compound; space group; case; functional; remark; result; lab value
CoNiCuAl2; P3m1; at 3 GPa; r²SCAN; -; relative volume variation -1.892 %; -
Cu4CoTa; F-43m; -; PBEsol; without LO-TO splitting; highest phonon wavenumber at q = 0 (without LO–TO splitting) 424 cm⁻¹; -
CdCa2PSb; Cmc2_1; +1% [100] uniaxial strain; PBEsol; doubtful; effective mass of electrons 0.17 m₀; -
FeRu2V5; I4/mmm; +1% [001] uniaxial strain; LDA; -; density of states within about 0.2 eV of the Fermi energy 0.914 states/eV per atom; -
Pb2Co4Y2La; C2/m; -; SevenNet-l3i5 (machine-learned potential); -; lowest zone-center optical phonon frequency (negative if imaginary) 53.24 cm⁻¹; -
PdPt2La3Mg3; P-62m; -; r²SCAN; -; formation energy per atom -0.88 eV per atom; -
C18H10Cl2O2S2; P21/c; -; rVV10; -; calculated band gap 1.10 eV; -
MnCdNa2Cl6; R3; -; PBEsol; -; magnetic moment per atom 0.50 μB/atom; -
PdPt7; Fm-3m; at 6 GPa; PBEsol; -; average volume per atom 14.6 A^3/atom; -
FeRuPt4Ni4; P4mm; +0.75% biaxial strain in the (110) plane; PBEsol; -; strain perpendicular to the (110) plane -0.778 %; -
CrPd12Sn3; P4/mmm; -; PBEsol+DMFT; -; "maximum dynamically screened moment of a d shell in the paramagnetic state 4.065 Bohr magnetons; maximum instantaneous local moment of a d shell 4.202 Bohr magnetons"; -
Ni3Fe8Mn; Pmmm; at 10 GPa; HSE03; -; calculated band gap 0.00 eV; -
Co2VTa3; Fmm2; -; HSE06; -; average volume per atom 14.5 A^3/atom; -
GaIn5As3Sb3; Pmm2; +0.75% equibiaxial strain in (100); PBEsol; -; calculated band gap 0.00 eV; -
Hf2PbSrO6; Pmma; Pmma chemical order, 67% hetero-pairs; r²SCAN; doubtful; onset energy of strong light absorption (abs. coeff. 10/μm) 4.487 eV; -
beta-Ga2O3; C2/m; -; LDA; -; E − E(R-3c) 3.56 meV per atom; -
MgCd2ZnTe4; R3m; -; r²SCAN; -; "lattice parameter a 4.538 Å; c 89.30 Å; theoretical density 5.161 g cm⁻³; mean nearest-neighbour (NN) spacing 2.757 Å; shortest Cd–neighbor distance in the first coordination shell 2.811 Å; longest Cd–X distance (X = first-shell neighbor) 2.834 Å"; -
Nb6TaZr; Amm2; -; PBEsol; without LO-TO splitting; highest phonon wavenumber at q = 0 (without LO–TO splitting) 215 cm⁻¹; -
Mg3PdAu5Zn3; Imm2; +1.5% uniaxial strain along [100]; LDA; -; density of states within about 0.4 eV of the Fermi energy 0.257 states/eV per atom; -
IrCa3O6; Fm-3m; -; LDA; doubtful: it includes the strain energy of another functional's geometry; formation energy per atom -2.47 eV per atom; -
Cd5MgS3Te3; Cm; -; PBEsol; -; calculated band gap 0.65 eV; -
CsRb2MnO4; I-42m; at 0.5 GPa; r²SCAN; -; average volume per atom 21.2 A^3/atom; -
Al4B3Sb3As4; R3m; -; PET-MAD-S 1.6 (machine-learned potential); -; "Voigt–Reuss–Hill shear modulus 47.35 GPa; VRH-averaged elastic modulus E 117.2 GPa; elastic stiffness coefficient c11 134.3 GPa; elastic stiffness coefficient c12 37.91 GPa; elastic stiffness coefficient c13 37.13 GPa; elastic stiffness coefficient c33 182.4 GPa"; -
ZrTiSe4; P2/m; -3% biaxial strain in the (001) plane; rVV10; -; average volume per atom 23.1 A^3/atom; unstrained ZrTiSe4 (P2/m): volume = 23.13 Å³/atom (diffraction)